rock-salt BaS by PBE+D3 → isotropic shear modulus 25.4 GPa, polycrystalline elastic modulus E 64.2 GPa, ν_iso 0.261, elastic constant C11 102 GPa, elastic constant C12 16.2 GPa, elastic constant C13 16.2 GPa
Cs2ZnSn3Se8 (P212121) by r2SCAN+D4 → average volume per atom 33 Å^3/atom [lab value: volume 32.44 Å³/atom (293 K, diffraction)]
ErPdSb (#216) by BLYP → lattice parameter along the a axis 6.679 Å [lab value: a = 6.472 Å (single crystal, single-crystal X-ray diffraction)]
A15 V3Sn (Pm-3n) by r2SCAN meta-GGA → lattice parameter along the a axis 5.026 Å [lab value: a = 4.96 Å (beta-W type, polycrystal, X-ray diffraction)]